{"compound": "PbHg2ZnS4", "space_group": "R3m", "method": "mBEEF", "calculated direct gap Eg,dir [eV]": 0.885}
{"compound": "Lu₅IrIn₄", "space_group": "P4/mmm, #123", "method": "DFT-r2SCAN", "atomic volume [Å^3/atom]": 23.6}
{"compound": "Ti₂Mo₂AgCu₅", "space_group": "P4mm, #99", "method": "PET-OMat-S (machine-learned potential)", "lowest zone-center optical phonon frequency (negative if imaginary) [cm^-1]": -116.4}
{"compound": "Ta5Nb3", "space_group": "P4/mmm", "system": "-0.75% biaxial strain in the (001) plane", "method": "SOGGA", "atomic volume [Å^3/atom]": 17.4}
{"compound": "ordered Hf₀.₅Zr₁.₅MoSi₂", "space_group": "Amm2, #38", "system": "(001) biaxial strain, ε = +1%", "method": "DFT-PBEsol", "atomic volume [Å^3/atom]": 16.9}
{"compound": "SnF₂ (tin(II) fluoride)", "space_group": "P4/nmm, #129", "system": "using the PbF₂ cell parameters", "method": "DFT (LDA)", "calculated VBM–CBM gap [eV]": 3.06}
{"compound": "K2Ti4O9", "space_group": "C2/m", "method": "DFT-HSE06", "calculated VBM–CBM gap [eV]": 4.92, "experiment": "band gap 3.54 eV (optical absorption edge)"}
{"compound": "Nb7Cu", "space_group": "I4/mmm", "system": "+3.6% shear strain between [001] and [100]", "method": "BEEF-vdW", "electronic DOS in a window of about ±0.2 eV centered on the Fermi energy [states/eV per atom]": 1.081}
{"compound": "ZrNiGe", "space_group": "Pnma", "method": "BLYP", "electronic DOS in a window of about ±0.4 eV centered on the Fermi energy [states/eV per atom]": 0.482}
{"compound": "CaGe₄O₉", "space_group": "C2, #5", "method": "DFT-PBEsol", "atomic volume [Å^3/atom]": 12.1}
{"compound": "USn", "space_group": "P6₃/mmc, #194", "method": "DFT-HSE06", "total magnetic moment per atom [μB/atom]": 1.59}
{"compound": "TaPd", "space_group": "R3̄m, #166", "method": "LDA+SOC", "atomic volume [Å^3/atom]": 15.6}